CrPO4 in Pnma / HSE06 / computed band-gap energy: 4.4 eV
Th₂Ir₂In in Cmmm, No. 65 / r²SCAN / mass density: 13.18 g cm⁻³ / energy relative to competing phases: 39 meV atom⁻¹ / E_coh per atom: 6.63 eV per atom / density of states at the Fermi level: 0.45 per eV per atom
Ti₆O₁₁ in C2/m, No. 12 / PBEsol, at 300 K with vibrations / PBEsol volume at 300 K including vibrational effects: 11.13 Å³/atom; vs expt.: volume = 11.48 Å³/atom (diffraction)
KTi6Nb3Pb3Sn2 in C2/m / r²SCAN+rVV10 / bulk modulus B: 54 GPa
ThTaMoO₆ in P2₁/c, No. 14 / r²SCAN+rVV10 / largest atomic magnetic moment: 1.10 μ_B / μ0M: 0.00 T / energy of the lowest non-ferromagnetic order relative to the ferromagnetic state: -172 meV per magnetic atom
RbKNaGaCl6 in P21 / derived from HSE06, and from the study of self-trapping (r²SCAN, with the carrier's self-interaction removed), with any spin-orbit correction / computed bandgap with any SOC correction, minus the depth of the electron polaron level: 2.22 eV
Zr4Ta4N11 in C2/m / r²SCAN / mass density: 7.65 g cm⁻³ / energy relative to competing phases: 133 meV atom⁻¹ / E_coh per atom: 7.05 eV per atom / density of states at the Fermi level: 0.19 per eV per atom
Sc5Se4S in I4/m, (310) surface / r²SCAN / non-dissociative NH₃ adsorption energy with the r2SCAN functional: -0.93 eV